pyrite-type IrS₂ | PBE | density of states within about 0.4 eV of the Fermi level 0.662 states/eV per atom
O₂Zr (space group Pbcn), lattice parameters set to TiO₂ values | B3LYP | calculated band gap 6.1 eV [expt.: unstrained O2Zr (phase not stated): band gap 5.7 eV (approximate)]
Bi₂Mg (space group Cmcm) | PBE | density of states within about 0.2 eV of the Fermi level 0.527 states/eV per atom
Mn2NiGaAl4 (space group Pmmm) | PBEsol | calculated band gap 0.0 eV
AlIn₂N₃ (space group Immm) | AM05 | calculated smallest direct gap 1.038 eV
MoSe₂Te₂W (space group P3m1), under uniaxial strain of +0.75% in the [112̄0] direction | HSE06 | calculated band gap 0.9 eV
melilite-type Ge₂MgO₇Sr₂, uniaxial [001] strain of +1%, laterally clamped | rigid-ion Morse (force field) | energy relative to the unstrained cell 0.422 meV/atom | uniaxial stress, positive in tension 0.861 GPa
γ-Si3N4 (space group Fd-3m), +0.5% biaxial strain in the (001) plane | CHGNet 0.3.0 (machine-learned potential) | energy relative to the unstrained cell 0.384 meV/atom | mean in-plane stress, positive in tension 1.499 GPa
GaInN₂ (space group P4̄m2) | GW (G0W0 from PBE) | calculated band gap 0.9 eV [expt.: In0.5Ga0.5N (alloy, wurtzite, P63mc): band gap 1.75 eV (film, 295 K, optical absorption)]
CNbTa (space group P3m1), under uniaxial strain of +1.5% in the [0001] direction | PBE | volume 14 Å³/atom
RbCdBr3 (space group Pm-3m) | PBEsol (remark: doubtful) | hole mass (harmonic mean over directions) 1.201 m_e
AgAuCo₂In₈ (space group P422) | PBEsol | formation energy 0.0 eV/atom
Ba₂O₆PbZr (space group P4/mmm) | WC | formation energy -2.7 eV/atom
HfNi₂PtSi₄ (space group Pm) | PBEsol | density 9.023 g/cm³ | mean distance to the nearest neighbour 2.347 Å | lattice constant a 4.997 Å | lattice constant b 3.518 Å | lattice constant c 6.335 Å | β of the conventional cell 94.35 °
LiBeP (space group P4/nmm), +1% biaxial strain in the (001) plane | LDA | volume 13 Å³/atom [expt.: unstrained LiBeP (P4/nmm): volume 13.15 Å³/atom (diffraction)]
Ni2GeSi (space group P21/m) | optB86b-vdW | formation energy -0.4 eV/atom
CrOCl, sheet, +1.6% biaxial strain in its plane | PBEsol | largest spin moment on one atom 2.423 μB | energy relative to the unstrained cell 5.700 meV/atom | mean in-plane stress, positive in tension 2.769 N/m
CdZn3SSe3 (space group R3m) | GLLB-SC | electron effective mass 0.13 m_e
Al₄N₃P (space group P4̄3m) | r2SCAN+D3(BJ) | formation energy -1.2 eV/atom
Si7Ge (space group P-43m), +2.4% biaxial strain in the (001) plane | GW (G0W0 from PBE) | calculated band gap 0.6 eV
NiCu (space group P-6m2), -1% biaxial strain in the (0001) plane | LDA (remark: doubtful) | calculated band gap 0.0 eV
GeFe2O4 (space group Fd-3m), +0.8% uniaxial strain along [111] | PBE | volume 11 Å³/atom [expt.: unstrained GeFe2O4 (Fd-3m): volume 10.63 Å³/atom (diffraction)]
MoTaTi (space group Imma), +5.4% shear deformation between [100] and [001] | PBE | density of states within about 0.2 eV of the Fermi level 0.831 states/eV per atom
Zn2HfGeO6 (space group R3) | SevenNet-l3i5 (machine-learned potential) (remark: without LO-TO splitting) | highest zone-center phonon 709 cm-1